[PET-OMAD-S (machine-learned potential)] GaVC₂ [P3m1], (0001) in-plane biaxial strain of +2%: strain energy = 8.439 meV per atom, mean in-plane stress (negative in compression) = 5.486 GPa
[PBEsol] ZrTaC2 [P4/mmm]: ρ = 10.49 g/cc, average nearest-neighbour interatomic distance = 2.264 Å
[vdW-DF-C09] PbCdS₂ [P-6m2] (remark: doubtful: it includes the strain energy of another functional's geometry): ΔHf = -0.4 eV atom⁻¹
[PBE+D3(BJ)] In2PAs [P-4m2], +1% uniaxial strain along [100]: strain energy = 0.642 meV per atom, applied uniaxial stress (σ > 0 for tension) = 0.757 GPa
[SevenNet-l3i5 (machine-learned potential)] Ca2CdZnS4 [P4/mmm]: lowest zone-center optical phonon frequency (negative if imaginary) = -137.9 cm-1
[vdW-DF-cx] SnPbSSe [R3m]: lowest zone-center optical phonon frequency (negative if imaginary) = 55.96 cm-1
[PBE+D3(BJ)] ordered Cd₀.₇₅Hg₀.₂₅O [C2/m] (remark: doubtful: it includes the strain energy of another functional's geometry): ΔHf = -0.9 eV atom⁻¹
[r²SCAN+D3(BJ)] ordered Cd₀.₅Zn₀.₅Cl₂ [C2/m]: VRH shear modulus G = 12.42 GPa, E_VRH = 31.93 GPa
[r²SCAN] nickel monosilicide [Fm-3m]: ΔHf = 0.1 eV atom⁻¹ [expt.: NiSi (Pnma): formation enthalpy = -83.9 kJ/mol (298 K)]
[PBE] CoAsP [P2₁], (001) in-plane biaxial strain of -3.6%: distance from P to its farthest first-shell neighbor = 2.421 Å
[HSEsol] ordered InP₀.₄As₀.₂Sb₀.₄ [Cm]: calculated direct band gap = 0.326 eV
[PET-MAD-S 1.6 (machine-learned potential)] L12 PdCu₃ [Pm-3m], Pm-3m starting model: mean atomic volume = 12 Å^3/atom [expt.: volume = 12.56 Å³/atom (diffraction)]
[revPBE] tungsten(IV) telluride, two-dimensional structure: lowest zone-center optical phonon frequency (negative if imaginary) = 117.6 cm-1
[HSE06] PbGeSiO₆ [P2]: calculated direct band gap = 3.083 eV
[PBE] TaOS [Cmmm], at p = 4 GPa: density of states within about 0.2 eV of the Fermi energy = 0.493 states/eV per atom
[PBEsol] Ga2Al3Sb5 [Imm2], -0.75% biaxial strain in the (100) plane: hole effective mass (harmonic mean over directions) = 0.123 mₑ, strain energy = 1.156 meV per atom, mean in-plane stress (negative in compression) = -0.822 GPa
[MS2] Cd₃SSe₂ [P-3m1] (remark: doubtful): density of states within about 0.2 eV of the Fermi energy = 0.054 states/eV per atom
[PBE] ordered In₀.₇₅Ga₀.₂₅As [Amm2], at p = 8 GPa: distance from In to its farthest first-shell neighbor = 2.589 Å, relative change in volume ΔV/V0 = -11.30 %
[HSE06@PBE] ordered W₀.₇₅Mo₀.₂₅SeTe [Cm], (100) in-plane biaxial strain of +0.8%: calculated E_gap = 1.0 eV
[GW (G0W0 from PBEsol)] BaTiO3 [Amm2]: calculated direct band gap = 4.112 eV [expt.: BaTiO3 (tetragonal, P4mm): smallest direct gap = 3.13 eV (single crystal, 298 K, from k^2 extrapolation, optical absorption edge)]
[PBEsol] Cs3AgO [P63/mmc], -1% biaxial strain in the (10-10) plane: strain energy = 0.679 meV per atom, mean in-plane stress (negative in compression) = -0.225 GPa
[r²SCAN+D3(BJ)] TaTiSe₄ [P-6m2]: ΔHf = -1.1 eV atom⁻¹
[PBEsol] ordered ZnTe₀.₇₅S₀.₂₅ [P-43m], -2.4% biaxial strain in (001), no Poisson relaxation: hole effective mass (harmonic mean over directions) = 0.211 mₑ, strain energy = 12.66 meV per atom, mean in-plane stress (negative in compression) = -3.271 GPa
[PBE] TiSiC₂ [Ima2] (remark: doubtful: it includes the strain energy of another functional's geometry): ΔHf = -0.1 eV atom⁻¹